DFT results

Q: What does PBEsol+DMFT give for PdPbI6 (R-3m) (+1.5% biaxial strain in the (0001) plane)?
A: The long-time d-shell moment in the paramagnet (maximum over sites) is 0.010 μ_B, the maximum equal-time d-shell moment is 0.800 μ_B and the quasiparticle mass renormalization is 1.007.

Q: What does PET-OMat-S (machine-learned potential) give for Zr4Ga2S (C2/m)?
A: The E_f is -0.86 eV per atom.

Task: estimate the PET-OMAD-S (machine-learned potential) result for ordered Sc₀.₃₇₅Ga₀.₂₅Al₀.₃₇₅N (Cmm2, #35).
Answer: lowest optical-branch frequency at the BZ center (negative for an imaginary mode) 135.1 cm^-1

Q: What does HSE06 hybrid DFT give for cubic strontium titanate (+1.5% shear, axes [001] and [110])?
A: The calculated min. direct gap is 3.634 eV, the hole eff. mass (directional harmonic avg.) is 1.100 m_e, the median ħω of optical transitions is 8.625 eV, the strain energy is 1.040 meV per atom and the shear component of the stress tensor is 1.897 GPa.
When unstrained SrTiO3 (cubic perovskite, Pm-3m) is measured, the smallest direct gap is 3.75 eV.

Task: estimate the SevenNet-0 (machine-learned potential) result for La6CuAuAl6Si4 (P-62m) (+4.5% biaxial strain in the (0001) plane).
Answer: atomic volume 23.3 Å³/atom

Task: estimate the PBEsol+D3(BJ) result for CdN₃ (P2₁/c, #14) (under 12 GPa).
Answer: calculated min. direct gap 0.617 eV

Q: What does OFR2 give for Rh2Co3 (I4/mmm) (at 6 GPa)?
A: The atomic volume is 11.5 Å³/atom.

Q: What does DFT (PBEsol) give for TaNbInB (P3̄m1, #164) (cell parameters taken from TaNbInC)?
A: The K0 is 199 GPa.

Task: estimate the HSE06 hybrid DFT result for Pb₃MoO₆ (C2/m, #12).
Answer: crystal density 8.692 g/cm³, average nearest-neighbor distance ⟨dNN⟩ 2.067 Å, lattice parameter a 9.932 Å, unit-cell parameter b 5.779 Å, lattice constant c 6.374 Å and lattice angle β of the conventional cell 121.8 degrees

Q: What does HISS+SOC give for Zn₂In₂GaGe (P1, #1) (biaxially strained by +1.6% in the (001) plane)?
A: The average DOS within approximately ±0.2 eV of the Fermi level is 0.293 states/eV per atom.

Q: What does HSE06+BSE give for monoclinic indium niobate?
A: The binding energy Eb of the lowest-energy direct exciton is 0.545 eV, the first bright exciton energy EX is 4.457 eV and the n at 589 nm including e–h interaction is 2.326.

Q: What does TASK give for CaSn₂Te₃ (Immm, #71) (remark: doubtful)?
A: The CBM effective mass is 0.13 m_e.

Task: estimate the DFT (PBEsol) result for BaCdMnZn₂As₂O₂ (I4mm, #107).
Answer: average DOS within approximately ±0.2 eV of the Fermi level 0.168 states/eV per atom, spin polarization near the Fermi level 25.31 % and maximum local spin moment 3.924 μ_B

Q: What does DFT (PBEsol) give for BaCo₂F₆ (P3̄1m, #162)?
A: The calculated Eg is 0.32 eV.

Q: What does DFT (PBEsol) give for KMnVF6 (P312) (-2% biaxial strain in the (0001) plane)?
A: The atomic volume is 15.7 Å³/atom.

Task: estimate the r2SCAN meta-GGA result for ordered Hf₂Zr₀.₅Ti₀.₅N₂O₃ (Cm, #8) (under 4 GPa).
Answer: atomic volume 13.3 Å³/atom

Q: What does r2SCAN meta-GGA give for Zr₂TiSi₂ (P4/mbm, #127)?
A: The lattice parameter a is 6.868 Å, the lattice constant c is 3.752 Å, the crystal density is 5.377 g/cm³ and the average nearest-neighbor distance ⟨dNN⟩ is 2.599 Å.

Q: What does HSE06 hybrid DFT give for Y2CoAgO6 (R-3) (remark: doubtful)?
A: The calculated Eg is 1.62 eV.

Q: What does HSE06 hybrid DFT give for 2H-ScCuO2 (P63/mmc)?
A: The lattice parameter a is 3.229 Å, the lattice constant c is 11.40 Å, the crystal density is 4.532 g/cm³, the average nearest-neighbor distance ⟨dNN⟩ is 1.908 Å, the distance from copper to the closest atom in its first coordination shell is 1.837 Å and the longest Cu–neighbour distance in the first coordination sphere is 1.837 Å.
In the lab, ScCuO2 (P63/mmc) shows a = 3.218, c = 11.405 Å (250 K, diffraction).

Task: estimate the r2SCAN meta-GGA result for PdNi₆Sn₄ (P3m1, #156).
Answer: average DOS within approximately ±0.4 eV of the Fermi level 0.564 states/eV per atom

Task: estimate the SevenNet-l3i5+D3(BJ) (machine-learned potential) result for SrAl₂ZrO₆ (R32, #155) (remark: without LO-TO splitting).
Answer: highest-frequency Γ mode without LO–TO splitting 772 cm^-1

Q: What does HSE06+D3 give for dimorphite (tetraarsenic trisulfide) (remark: doubtful: the cell may not be fully relaxed)?
A: The calculated min. direct gap is 2.966 eV.

Task: estimate the DFT (PBEsol) result for MnFeSn (Pnma).
Answer: average DOS within approximately ±0.4 eV of the Fermi level 0.782 states/eV per atom, spin polarization near the Fermi level -36.32 %, GH 49.49 GPa, Hill-averaged Young's modulus 132.2 GPa, maximum local spin moment 2.747 μ_B and polycrystalline Poisson's ratio ν (Hill average) 0.336

Task: estimate the HSE06 hybrid DFT result for CaIrGa6 (P4/mmm) (remark: doubtful: it includes the strain energy of another functional's geometry).
Answer: E_f -0.45 eV per atom

Task: estimate the r2SCAN+D3(BJ) result for TlGaSTe (P3m1).
Answer: crystal density 6.231 g/cm³, average nearest-neighbor distance ⟨dNN⟩ 2.603 Å, lattice parameter a 4.001 Å, lattice constant c 16.68 Å and average of the 4 shortest interatomic distances from the Tl site 2.699 Å

Q: What does PET-OMat-S (machine-learned potential) give for Pd₂Li₁₃ (P1̄, #2)?
A: The E_f is -0.16 eV per atom.

Q: What does PBEsol+SOC give for MnF₆ (R3̄, #148)?
A: The net magnetic moment μ is 0.14 μB per atom.

Q: What does vdW-DF2 give for Cu3AgGa5 (I-4m2) (remark: doubtful: it includes the strain energy of another functional's geometry)?
A: The E_f is 0.11 eV per atom.

Task: estimate the WC result for AgScInAl (Pmmm, #47) (+1.5% axial strain in the [010] direction).
Answer: calculated Eg 0.00 eV

Q: What does r2SCAN+rVV10 give for C₁₈H₁₂N₄ (P1̄, #2) (ε_biax = +3% in the (001) plane, all other strains zero)?
A: The calculated Eg is 1.87 eV.

Q: What does SCAN+rVV10 give for Li₂HgGeS₂Se₂ (Fmm2, #42) (biaxially strained by -1% in the (001) plane) (remark: doubtful)?
A: The hole eff. mass (directional harmonic avg.) is 1.050 m_e.

Task: estimate the MACE-MPA-0 (machine-learned potential) result for W₃RuS₄ (P1̄, #2).
Answer: atomic volume 16.1 Å³/atom